Task: estimate the PBEsol result for K$_2$NaIrH$_6$ (Fm$\bar{3}$m) ((110)-plane biaxial strain: +1.6%).
Answer: lowest zone-centre optic mode frequency (negative when imaginary) 110.9 cm-1, relative permittivity ε$_r$ (electronic contribution, averaged over directions) 3.524 and static refractive index n(0) averaged over directions 1.877

Q: What does WC give for Mo6PtRh (Pm-3) (remark: doubtful)?
A: The mean density of states in a window of roughly ±0.2 eV centred on E$_F$ is 1.115 states/eV per atom.

Q: What does r2SCAN give for RbKS$_5$ (Cm) (at a pressure of 1.5 GPa)?
A: The computed minimum direct energy gap is 1.670 eV.

Q: What does HSE06 give for Sr$_2$CoZnO$_2$Se$_2$ (P3m1) (-0.5% [11$\bar{2}$0] uniaxial strain) (remark: not the ground state)?
A: The volume is 20.7 Å3/atom.

Task: estimate the HSE06 result for Sc$_2$PdAu (P4/mmm).
Answer: volume 18.8 Å3/atom

Task: estimate the PBEsol result for La$_2$Ag$_3$Zn (Cm).
Answer: mean density of states in a window of roughly ±0.2 eV centred on E$_F$ 0.797 states/eV per atom, modulus of rigidity (Hill average) 20.89 GPa, Young's modulus (Voigt–Reuss–Hill average) 56.89 GPa, intraband plasma frequency ω$_p$ (isotropic average) 3.637 eV, direction-averaged ρλ 15.61 10⁻¹⁶ Ω m² and ν$_H$ 0.362

Task: estimate the PBEsol result for strontium stannate (R$\bar{3}$).
Answer: Γ-point frequency of the computational cell's topmost phonon branch 594.8 cm-1

Q: What does r2SCAN give for Au2ZnSnSTe3 (Cm)?
A: The computed VBM–CBM gap is 0.00 eV.

Q: What does r2SCAN give for Lu$_2$S$_2$Te (Immm)?
A: The unit-cell parameter a is 4.079 Å, the unit-cell parameter b is 5.255 Å, the cell length c is 13.14 Å, the density is 6.388 g/cm^3, the average nearest-neighbor distance ⟨d$_{NN}$⟩ is 2.731 Å and the mean bond length at the Te site for 4-fold coordination is 3.003 Å.

Q: What does HSE06 give for BiSbV$_2$O$_8$ (P2) (remark: without LO-TO splitting)?
A: The highest optical phonon frequency at Γ is 942 cm-1.

Q: What does PBEsol give for Al$_2$NP (R3m) (at a pressure of 7.5 GPa)?
A: The lowest zone-centre optic mode frequency (negative when imaginary) is 141.9 cm-1.

Q: What does r²SCAN+D3(BJ) give for BiSbTe$_5$ (Cm) (-3% [010] uniaxial strain)?
A: The unit-cell parameter a is 15.40 Å, the unit-cell parameter b is 4.073 Å, the cell length c is 9.373 Å, the density is 6.138 g/cm^3, the average nearest-neighbor distance ⟨d$_{NN}$⟩ is 2.918 Å and the distance from antimony to the closest atom in its first coordination shell is 2.851 Å.

Task: estimate the HSE06 result for NbTa7 (P4/mmm).
Answer: volume 18.1 Å3/atom

Q: What does MACE-MPA-0 (machine-learned potential) give for VSe (P63/mmc) (remark: not the ground state)?
A: The volume is 17.9 Å3/atom.
When VSe (P63/mmc) is measured, the volume is 16.59 Å³/atom (diffraction).

Q: What does PET-OMat-S (machine-learned potential) give for In$_3$Al$_4$As$_7$ (R3m)?
A: The lowest zone-centre optic mode frequency (negative when imaginary) is 29.52 cm-1.

Task: estimate the PBEsol result for MgAu$_5$ (P$\bar{6}$2m) (remark: without LO-TO splitting).
Answer: highest optical phonon frequency at Γ 224 cm-1

Q: What does r2SCAN give for BaScTe$_2$F (P4/mmm)?
A: The hole conductivity effective mass (directional harmonic mean) is 0.320 m₀.

Q: What does PBEsol give for NiTi (P2$_1$/m) (-2% [100] uniaxial strain)?
A: The lowest zone-centre optic mode frequency (negative when imaginary) is 155.1 cm-1.

Task: estimate the HSE06 result for YFe$_2$GeSi (I4mm) ((001)-plane biaxial strain: +0.75%) (remark: doubtful: the run may have ended in a false, metastable or unconverged electronic or spin state).
Answer: lowest zone-centre optic mode frequency (negative when imaginary) -558.0 cm-1

Task: estimate the PBEsol result for Ti$_3$Ir$_2$Pd (P4/mmm).
Answer: C$_{33}$ 304.5 GPa, C$_{44}$ 79.47 GPa, intraband plasma frequency ω$_p$ (isotropic average) 4.802 eV, ħω_p,ab 5.236 eV, bare c-axis plasma frequency ω$_p$,c 3.786 eV and direction-averaged ρλ 8.300 10⁻¹⁶ Ω m²

Q: What does r²SCAN+rVV10 give for SnGe3O6 (R3) (at 1 GPa)?
A: The relative volume variation is -2.973 %.

Task: estimate the PET-OMat-S (machine-learned potential) result for Nb3Al5As (C2).
Answer: modulus of rigidity (Hill average) 57.78 GPa, Young's modulus (Voigt–Reuss–Hill average) 149.6 GPa, ν$_H$ 0.295, polycrystalline longitudinal sound velocity 6.062 km/s, transverse elastic wave velocity in the polycrystal 3.270 km/s and Debye temperature Θ$_D$ from the average sound velocity 425.3 K

Q: What does r2SCAN give for Ga$_3$P$_2$Sb (Cm)?
A: The mean distance between the phosphorus site and the 4 closest atoms is 2.407 Å.

Task: estimate the HSE06 result for Al$_2$AsSb (I$\bar{4}$2d) ((001) plane strained biaxially by +2.4%, remaining dimensions unchanged).
Answer: computed VBM–CBM gap 1.78 eV